{"compound": "rhombohedral LaFeO3", "space_group": "#167", "method": "PET-OMat-S (machine-learned potential)", "V/N [Å^3/atom]": 12.5, "experiment": "LaFeO3 (Pnma): volume 12.10 Å³/atom (50 K, diffraction)"}
{"compound": "Ru2Ni2Cu", "space_group": "P-3m1", "method": "DFT (PBEsol)", "V/N [Å^3/atom]": 12.0}
{"compound": "BaCa3Zn4Sn4", "space_group": "Cm", "method": "DFT (PBEsol)", "V/N [Å^3/atom]": 24.5}
{"compound": "Ti8TaWCo6", "space_group": "I4/mmm", "method": "EAM (force field)", "V/N [Å^3/atom]": 15.0}
{"compound": "InGeGaTe3", "space_group": "#42", "method": "HISS", "V/N [Å^3/atom]": 27.8}
{"compound": "NbTa4Mo4", "space_group": "#44", "method": "DFT (PBEsol)", "V/N [Å^3/atom]": 16.5}
{"compound": "Sr2ZnSeO6", "space_group": "#225", "method": "PBEsol+U", "V/N [Å^3/atom]": 11.5}
{"compound": "YbAgGe", "space_group": "#189", "method": "HSE12", "V/N [Å^3/atom]": 21.8, "experiment": "volume 19.81 Å³/atom (diffraction)"}